Crystal  Space group  System  measured  Method  Remark  Result
Ta-Ru compound Ta2Ru  #164  -  -  DFT-PBEsol  -  near-Fermi-level density of states (DOS, window half-width ≈ 0.2 eV) 0.410 states/eV per atom; direction-averaged Drude plasma frequency 4.746 eV; Drude ħω_p (ab-plane component) 4.628 eV; Drude plasma frequency for light polarized along c 4.973 eV; ρ × λ (directional average) 13.27 10⁻¹⁶ Ω m²; resistivity–mean free path product in the basal plane 13.93 10⁻¹⁶ Ω m²
ZnHfS2O  #9  -  -  DFT (LDA)  -  polycrystalline transverse sound velocity 2.637 km s⁻¹; elastic-constant Debye temperature T_D 346.2 K
strontium silver zinc silicide SrAgZnSi2  #119  -  -  SevenNet-l3i5 (machine-learned potential)  -  modulus of rigidity (Hill average) 25.66 GPa; Young's modulus (Voigt–Reuss–Hill average) 68.07 GPa; elastic constant C11 95.88 GPa; elastic constant C12 35.48 GPa; elastic constant C13 55.28 GPa; elastic constant C33 114.4 GPa
rubidium silver telluride Rb3AgTe  #176  fixed Cs3AgTe cell  -  SevenNet-l3i5 (machine-learned potential)  without LO-TO splitting  top zone-centre optical mode 157 cm-1
chalcopyrite AGS  #122  +1.5% axial strain in the [001] direction  unstrained AgGaS2 (I-42d): highest zone-centre phonon 368 cm⁻¹ (a transverse E mode)  r2SCAN+D3(BJ)  without LO-TO splitting  top zone-centre optical mode 364 cm-1
Nb-Rh-Pt compound NbRh2Pt  #123  -  -  PET-MAD-S 1.6 (machine-learned potential)  -  lowest zone-center optical phonon frequency (negative if imaginary) 114.0 cm-1
Y-Cu-Au compound YCuAu2  #123  -  -  DFT-PBEsol  -  atomic volume 18.5 Å³ per atom
Pb3SnS4  Amm2  +1.6% biaxial strain in the (001) plane  -  DFT (LDA)  without LO-TO splitting  top zone-centre optical mode 248 cm-1